Computed values

1. trigonal TaTi₂C₃ (P3̄m1): r2SCAN+SOC mean density of states in a window of roughly ±0.2 eV centred on EF 0.243 states/eV per atom
2. monoclinic La₃Pd₅Si (C2/m), Pt_Pd defect (12-fold site), 1 in every 20 substituted: hybrid DFT (HSE06) mean density of states in a window of roughly ±0.4 eV centred on EF 0.394 states/eV per atom
3. SrCa5S6 (C2/m): HISS calculated minimum direct band gap 4.533 eV
4. famatinite Cu3SbS4 (I-42m), Sn substituting for Cu (site 2 of 2), 1 in 12: DFT (r2SCAN) cell parameter a 5.459 angstrom, c-axis lattice parameter 10.90 angstrom, average bond length at the dopant site (4 nearest neighbors) 2.448 angstrom, relative change in volume per atom 4.809 %
5. cubic BeCd₃Se₄ (P4̄3m), Ga_Cd defect, 1 in every 12 substituted: DFT (PBEsol) calculated largest spacing between adjacent energy levels near the Fermi level 0.951 eV, calculated highest occupied to lowest unoccupied eigenvalue gap 0.000 eV
6. monoclinic FeSbSe (010) surface (P2₁/c), slab thickness = 12.1 Å: SCAN+rVV10 (remark: doubtful: it includes the strain energy of another functional's geometry) surface formation energy 1.18 J m⁻²
7. Fe4Pd5 (I4/mmm): hybrid DFT (HSE06) mean density of states in a window of roughly ±0.2 eV centred on EF 0.421 states/eV per atom, spin polarisation near the Fermi level -48.88 %, largest local magnetic moment (spin contribution) 3.479 μB
8. Mn2PtAg (F222): PBEsol+DMFT long-time d-shell moment in the paramagnet (maximum over sites) 3.909 μB, maximum equal-time d-shell moment 3.999 μB
9. monoclinic PtAuAl₂ (P2₁/c): DFT (LDA) calculated energy band gap 0.00 eV
10. CoGe2 (I4/mcm): DFT (LDA) (remark: doubtful: it includes the strain energy of another functional's geometry) formation energy -0.24 eV per atom
11. cubic CaLaAuZn (F4̄3m): DFT (r2SCAN) cell parameter a 7.393 angstrom, density ρ 7.254 g/cc, mean nearest-neighbour distance 3.201 angstrom, minimum interatomic distance 3.201 angstrom
12. rhombohedral Ag₃CuCo₂Sn₂ (R3̄m), neutral Vac_Co defect, simulation box of 32 atoms: DFT (PBEsol) mean density of states in a window of roughly ±0.4 eV centred on EF 0.615 states/eV per atom, spin polarisation near the Fermi level -10.71 %, largest local magnetic moment (spin contribution) 0.300 μB
13. rhombohedral PtNi₂Ge₄ (101̄1) surface (R3̄m), slab thickness = 9.8 Å: r2SCAN-L (remark: doubtful: it includes the strain energy of another functional's geometry) surface formation energy 0.93 J m⁻²
14. D022 NbAl₃, Pt_Nb defect, 1 in every 9 substituted: SCAN+rVV10 mean density of states in a window of roughly ±0.4 eV centred on EF 0.169 states/eV per atom
15. bismite (Bi₂O₃): DFT (PBEsol) volume 16.2 Å³ per atom; vs experimental value: volume = 16.51 Å³/atom (diffraction)
16. rhombohedral Ga₃AlP₃Sb (R3m), neutral Vac_P defect (next to 4 Ga), simulation box of 32 atoms: DFT (r2SCAN) mean radial shift ⟨Δr⟩ of the defect's first neighbours (negative if inward) -0.524 angstrom, largest displacement magnitude among host-lattice atoms 2.247 angstrom
17. tetragonal MnIr₂Co (100) surface (I4̄m2), slab thickness = 7.3 Å: DFT (r2SCAN) mean density of states in a window of roughly ±0.2 eV centred on EF 0.955 states/eV per atom, spin polarisation near the Fermi level -12.18 %, largest local magnetic moment (spin contribution) 3.974 μB
18. VMo4Si10 (I4/mmm): DFT (PBEsol) mean density of states in a window of roughly ±0.4 eV centred on EF 0.212 states/eV per atom
19. bixbyite In2O3 (Ia-3): SOGGA11 formation energy -1.24 eV per atom; vs experimental value: formation enthalpy = -221.3 kcal/mol (298 K)
20. tetragonal Ti₂Ag₅ (110) surface (I4/mmm), slab thickness = 8.2 Å: r2SCAN+rVV10 (remark: doubtful: it includes the strain energy of another functional's geometry) surface formation energy 1.70 J m⁻²
21. orthorhombic V₄Ni₂P₃ (010) surface (Amm2), slab thickness = 10.5 Å: DFT (PBEsol) electron work function 4.18 eV
22. PdAl (P213), Ga substituting for Al, 1 in 16: hybrid DFT (HSE06) mean density of states in a window of roughly ±0.4 eV centred on EF 0.233 states/eV per atom
23. Mo2VReS8 (Cm), N substituting for S (site 6 of 8), 1 in 16: r2SCAN+D3(BJ) mean density of states in a window of roughly ±0.4 eV centred on EF 0.283 states/eV per atom
24. rhombohedral CoOsF₆ (112̄0) surface (R3̄), slab thickness = 5.2 Å: DFT (r2SCAN) magnetic moment per atom 0.88 μB/atom
25. monoclinic GaB₃N₂P₂ (Cm), neutral B_Ga defect (3-fold site), simulation box of 32 atoms: r2SCAN+SOC mean density of states in a window of roughly ±0.4 eV centred on EF 0.115 states/eV per atom
26. hexagonal Ga₂AlSb₃ (101̄0) surface (P6₃mc), slab thickness = 7.5 Å: HISS+SOC ionisation energy 5.16 eV
27. orthorhombic SrCo₂Ga₅ (Immm): DFT (PBEsol) mean density of states in a window of roughly ±0.2 eV centred on EF 0.591 states/eV per atom, arithmetic mean of the Voigt and Reuss shear moduli 42.06 GPa, E_VRH 106.1 GPa, polycrystalline Poisson's ratio ν (Hill average) 0.262, longitudinal acoustic velocity (polycrystalline average) 4.371 km/s, vt (polycrystal) 2.484 km/s
28. orthorhombic In₇NP₆ (Imm2), neutral Vac_In defect (site 3 of 4), 28-atom supercell, referenced to the pure elements: hybrid DFT (HSE06) (remark: doubtful: it includes the strain energy of another functional's geometry) ΔEf 5.06 eV
29. orthorhombic Mg₂GaPN₄ (Pmn2₁), As_N defect (site 3 of 3), 1 in every 16 substituted: DFT (PBEsol) calculated largest spacing between adjacent energy levels near the Fermi level 2.131 eV, calculated highest occupied to lowest unoccupied eigenvalue gap 2.131 eV
30. CoPSe (Pbca): DFT (r2SCAN) cell parameter a 5.576 angstrom, lattice constant b 5.660 angstrom, c-axis lattice parameter 11.19 angstrom, density ρ 6.352 g/cc, mean nearest-neighbour distance 2.248 angstrom, minimum interatomic distance 2.209 angstrom; vs experimental value: a = 5.548, b = 5.659, c = 11.185 Å (cell quoted from ICSD 624624, on the paper's own axes), density = 6.39 g/cm³ (pararammelsbergite type, 298 K, X-ray density)
31. tetragonal La₄Sn₂O (100) surface (I4/mmm), slab thickness = 7.2 Å: DFT (r2SCAN) electron work function 2.91 eV
32. zircon-type ZrSiO₄, Ni_Zr defect, 1 in every 6 substituted: hybrid DFT (HSE06) calculated largest spacing between adjacent energy levels near the Fermi level 2.014 eV, calculated highest occupied to lowest unoccupied eigenvalue gap 0.567 eV, net spin magnetic moment per cell 4 μB, largest local magnetic moment (spin contribution) 2.033 μB; vs experimental value: undoped ZrSiO4 (body-centred tetragonal, I41/amd): band gap = 6.5 eV (approximate)